Calculated properties

formula & symmetry & system & method & remark & result & measured \\
\hline
orthorhombic Sr$_{2}$Cu & Pnnm & - & hybrid DFT (HSE06) & - & lowest optical phonon at the zone centre (negative if imaginary) 36.50 cm⁻¹ & - \\
orthorhombic Lu$_{3}$NbO$_{7}$ & Cmcm & - & optB86b-vdW & - & calculated smallest direct gap 2.817 eV & Lu3NbO7 (alloy, Fm-3m): band gap 3.8 eV (absorption edge in optical transmission) \\
orthorhombic ScCoNi$_{2}$B$_{2}$ & Cccm & - & DFT (PBEsol) & - & energy of formation -0.59 eV/atom & - \\
tetragonal Y$_{2}$NiAuC & P4/mmm & - & hybrid DFT (HSE06) & - & volume 18.2 Å³/atom & - \\
rhombohedral LaRhF$_{6}$ & R$\bar{3}$ & - & DFT (r2SCAN) & doubtful: it relaxed to a cell whose proportions differ from the given one's by over 8% & bulk modulus 18 GPa & - \\
CeAu2Cd & Fm-3m, cubic & - & DFT (r2SCAN) & - & volume 22.1 Å³/atom & - \\
trigonal BaPtWO$_{6}$ & P312 & - & DFT (r2SCAN) & without LO-TO splitting & top optical phonon 762 cm-1 & - \\
SrGaAlSe4 & P4/nbm & - & MS-PBEl & - & energy of formation -1.20 eV/atom & - \\
monoclinic CsRbAs$_{2}$F$_{8}$ & C2 & - & MS0 & doubtful & hole mass (harmonic mean over directions) 7.520 m_e & - \\
CaPd2Sb & R-3m & - & BEEF-vdW & - & density of states within about 0.2 eV of the Fermi level 0.480 states/eV per atom; mean Fermi velocity 5.679 10⁵ m/s & - \\
cubic Nb$_{6}$IrAl & Pm$\bar{3}$ & - & DFT (r2SCAN) & - & phonon-limited resistivity at 300 K 74.9 μΩ cm & - \\
tetragonal tungsten digermanide & I4/mmm & +1% uniaxial deformation along [110] & hybrid DFT (HSE06) & - & calculated band gap 0.00 eV & - \\
trigonal SrMg$_{2}$PAs & P3m1 & - & PET-MAD-S 1.6 (machine-learned potential) & - & energy of formation -1.16 eV/atom & - \\
cubic RbTcF$_{6}$ & Fm$\bar{3}$m & under biaxial strain of +3% in the (110) plane, other dimensions fixed & DFT (PBEsol) & - & lowest optical phonon at the zone centre (negative if imaginary) 29.66 cm⁻¹ & - \\
LuTi2AlGa3 & Fmm2 & - & DFT (PBEsol) & - & longitudinal speed of sound in a polycrystal 5.292 km/s; transverse speed of sound in a polycrystal 3.115 km/s; elastic Debye temperature 400.2 K & - \\
cubic V$_{6}$PdSb & Pm$\bar{3}$ & - & WC & - & net moment 0.22 μB/atom & - \\
rhombohedral AuCrSe$_{2}$ & R3m & - & r2SCAN+rVV10 & doubtful: the gap is so narrow that the bands may be inverted & mean electron mass 0.32 m_e & - \\
tetragonal WRu$_{2}$Ni & P4/mmm & -2% uniaxial deformation along [001] & MACE-MPA-0 (machine-learned potential) & - & energy relative to the unstrained cell 3.926 meV/atom; uniaxial stress, positive in tension -4.716 GPa & - \\
VNi5 & Cmmm & - & DFT (r2SCAN) & without LO-TO splitting & top optical phonon 288 cm-1 & - \\
cubic YScPd$_{2}$ & Fm$\bar{3}$m & - & PET-OMat-S (machine-learned potential) & without LO-TO splitting & top optical phonon 197 cm-1 & - \\
monoclinic CdGe$_{2}$O$_{5}$ & C2/c & - & SevenNet-0 (machine-learned potential) & - & volume 11.9 Å³/atom & - \\
Hf4ZrN4 & I4/m & - & SevenNet-l3i5 (machine-learned potential) & - & elastic constant C44 94.90 GPa; Poisson's ratio (Hill average) 0.282; longitudinal speed of sound in a polycrystal 5.315 km/s; transverse speed of sound in a polycrystal 2.928 km/s; elastic Debye temperature 412.4 K & - \\
rhombohedral CdSnCl$_{6}$ & R$\bar{3}$ & - & DFT (PBEsol) & - & mean electron mass 0.46 m_e & - \\
monoclinic Ba$_{4}$Hg$_{2}$BiAsSb$_{2}$ & Pm & - & DFT (r2SCAN) & doubtful: the cell and its end members may not have kept one structure & energy of mixing from Ba2HgAsSb and Ba2HgBiSb in the P21/m structure 27.70 meV/atom & - \\